Computed values

Q: What does vdW-DF-cx give for half-Heusler LuPtBi (space group F-43m)?
A: The atomic volume is 23.9 A^3/atom.

Q: What does r2SCAN+D3 give for fcc Pb?
A: The K0 is 47 GPa.
When Pb (Fm-3m) is measured, the bulk modulus is 44.7 GPa (fcc, polycrystal).

Task: estimate the rVV10 result for hexagonal Ti₂InC (space group No. 194).
Answer: G (polycrystalline average) 95.5 GPa, E_iso 229 GPa, Poisson's ratio (polycrystalline average) 0.199, elastic stiffness coefficient c11 276 GPa, elastic stiffness coefficient c12 65.2 GPa and elastic stiffness coefficient c13 54.6 GPa

Q: What does r2SCAN+rVV10 give for rutile MnF₂ (space group No. 136)?
A: The longitudinal sound velocity is 5.76 km/s, the shear-wave speed is 2.56 km/s and the characteristic Debye temperature Θ is 353 K.
As measured, it has a longitudinal speed of sound of 5.777 km/s (rutile, 298 K, isotropic Hill average from single-crystal elastic constants, ultrasonic pulse), a transverse speed of sound of 2.76 km/s (rutile, polycrystal) and a Debye temperature of 367 K (rutile type, derived from elastic constants).

Q: What does G0W0@r2SCAN give for monoclinic K₃SmAs₂S₈ (space group No. 15) (on the r2SCAN+rVV10 structure) (remark: 4f levels left out)?
A: The computed band gap is 3.56 eV.
As measured, it has a band gap of 2.2 eV (UV/vis/NIR spectroscopy).

Task: estimate the revPBE result for triclinic K₂Mo₂O₇ (space group No. 2) (remark: it relaxed far from the starting structure).
Answer: εs 11.0
In experiments on it, the static permittivity is 7.5 (triclinic, ceramic, at microwave frequency).

Q: What does revPBE+D3 give for trigonal RbFeMo₂O₈ (space group No. 164) (remark: D3 may have made this false)?
A: The ΔEf is -1.78 eV per atom.

Task: estimate the BEEF-vdW result for orthorhombic K₂SO₄ (space group No. 62).
Answer: K0 29 GPa

Q: What does optB86b-vdW give for UB2 (space group P6/mmm)?
A: The a-axis lattice constant is 3.079 Å and the cell parameter along the c axis is 4.020 Å.
In experiments on it, a = 3.14, c = 4 Å (AlB2 type).

Q: What does optB86b-vdW give for tetragonal NaInTe₂ (space group No. 140)?
A: The a-axis lattice constant is 8.269 Å and the cell parameter along the c axis is 7.198 Å.
Experiment gives it a = 8.33 Å.

Task: estimate the PBE0 result for monoclinic KPb₂Cl₅ (space group No. 14) (remark: it relaxed far from the starting structure).
Answer: highest zone-centre mode frequency (LO/TO splitting included) 228 cm⁻¹

Q: What does PBE+D3 give for orthorhombic Sr(N₃)₂ (space group No. 70)?
A: The high-frequency dielectric constant ε∞ is 2.95.

Q: What does DFT (r2SCAN) give for trigonal TiBr₂ (space group No. 164)?
A: The site-resolved spin magnetic moment of Ti is 1.53 μ_B.

Task: estimate the r2SCAN+rVV10, Reuss's bound at 300 K result for rock-salt YbSe (space group Fm-3m).
Answer: K0 57 GPa
As measured, it has a bulk modulus of 61 GPa (298 K).

Q: What does r2SCAN+rVV10 give for orthorhombic Mn₂O₃ (space group No. 61)?
A: The atomic volume is 10.3 A^3/atom.
Experimentally, it has a volume of 10.44 Å³/atom (diffraction).

Task: estimate the revTPSS result for cubic NbFeSb (space group No. 216).
Answer: site-resolved spin magnetic moment of Nb 0.00 μ_B and site-resolved spin magnetic moment of Fe 0.00 μ_B

Q: What does DFT (PBEsol) give for tetragonal KAg₂SbS₄ (space group No. 121)?
A: The a-axis lattice constant is 6.699 Å and the cell parameter along the c axis is 8.816 Å.
When it is measured, a = 6.886, c = 8.438 Å (crystal structure determination).

Q: What does LAK give for hexagonal ZnS?
A: The atomic volume is 20.4 A^3/atom.
Experiment gives ZnS (P63mc) a volume of 19.81 Å³/atom (diffraction).

Q: What does r2SCANh give for pyrite-type NiS₂ (space group No. 205)?
A: The ΔEf is -0.58 eV per atom.
Experimentally, it has a formation enthalpy of -131.4 kJ/mol, or -0.454 eV/atom (298 K).

Task: estimate the B3LYP result for cubic CeAl₂ (space group No. 227).
Answer: a-axis lattice constant 8.169 Å
As measured, it has a = 8.066 Å (single crystal, X-ray powder diffraction).

Q: What does optB88-vdW give for inverse spinel MgIn₂S₄ (space group No. 74)?
A: The G (polycrystalline average) is 25.6 GPa, the E_iso is 68.3 GPa and the Poisson's ratio (polycrystalline average) is 0.331.

Task: estimate the revPBE+D3 result for rocksalt SrSe (space group No. 225).
Answer: ΔEf -2.13 eV per atom
In experiments on SrSe (Fm-3m), the formation enthalpy is -385.8 kJ/mol (298 K).

Task: estimate the rev-vdW-DF2 result for monoclinic Na₂Zn₃(SeO₃)₄ (space group No. 15).
Answer: atomic volume 14.3 A^3/atom
Experimentally, Na2Zn3(SeO3)4 (C2/c) has a volume of 14.16 Å³/atom (293 K, diffraction).

Q: What does r2SCANh give for rutile CoF₂?
A: The elastic stiffness coefficient c33 is 214 GPa, the elastic stiffness coefficient c44 is 40.0 GPa and the elastic stiffness coefficient c66 is 93.9 GPa.